DFT results

Q: What does LDA give for the Fe-Au-In compound FeAu2In2 (space group P-3m1, No. 164)?
A: The density of states N(E) averaged over approximately E_F ± 0.2 eV is 0.879 states/eV per atom, the spin polarization around the Fermi energy is -70.77 % and the largest atomic spin magnetic moment is 3.034 μ_B.

Q: What does HSE06 give for NaGaTe2 (sodium gallium telluride) (space group Cccm, No. 66)?
A: The formation energy per atom is -0.64 eV/atom.

Q: What does r2SCAN give for MgSSe2Zn2 (space group P3m1, No. 156)?
A: The volume is 18.4 Å3/atom.

Task: estimate the PBEsol+SOC result for the Eu-Pt-Ag compound EuPt4Ag (space group F-43m, No. 216) (remark: not the ground state).
Answer: computed band gap 0.00 eV

Q: What does SCAN+rVV10 give for ZnCdS4 (zinc cadmium sulfide) (space group P21/c, No. 14)?
A: The harmonic average of the effective mass of holes over crystal directions is 0.471 m_0.

Task: estimate the B3LYP+SOC result for Pb2TiSnO6 (space group Pmm2) (on the lattice of Ba2TiSnO6).
Answer: computed band gap 3.64 eV

Q: What does PBEsol give for Ca2N2Br (space group C2/c) (+1% biaxial strain in the (010) plane)?
A: The computed band gap is 0.00 eV.

Task: estimate the LDA result for the Pd-Co compound Pd3Co (space group P63/mmc, No. 194) ((0001)-plane biaxial strain: +0.75%).
Answer: density of states N(E) averaged over approximately E_F ± 0.2 eV 1.447 states/eV per atom, spin polarization around the Fermi energy -74.01 % and largest atomic spin magnetic moment 2.110 μ_B
As measured, unstrained Pd3Co (alloy, Fm-3m) has an ordered moment of 2 μB (for Co, neutron diffuse scattering).

Q: What does HSE06 give for As2SSc3 (space group P-3m1, No. 164)?
A: The density of states N(E) averaged over approximately E_F ± 0.2 eV is 0.238 states/eV per atom.

Task: estimate the vdW-DF-cx result for the Li-Zn compound Li9Zn2 (space group C2/m, No. 12) (remark: doubtful: it includes the strain energy of another functional's geometry).
Answer: formation energy per atom -0.04 eV/atom

Task: estimate the PBEsol result for the Re-Pt compound Re3Pt5 (space group Cmmm, No. 65).
Answer: density of states N(E) averaged over approximately E_F ± 0.4 eV 1.094 states/eV per atom, arithmetic mean of the Voigt and Reuss shear moduli 147.8 GPa, Hill Young's modulus E_H 385.6 GPa, highest Gamma-point phonon wavenumber of the calculated cell 182.0 1/cm, Voigt-Reuss-Hill Poisson ratio ν_VRH 0.305 and isotropic aggregate V_P 4.934 km/s

Q: What does PBEsol+DMFT give for NaFeP (sodium iron phosphide) (space group P4/nmm, No. 129) (under an applied pressure of 1.5 GPa)?
A: The computed band gap is 0.00 eV.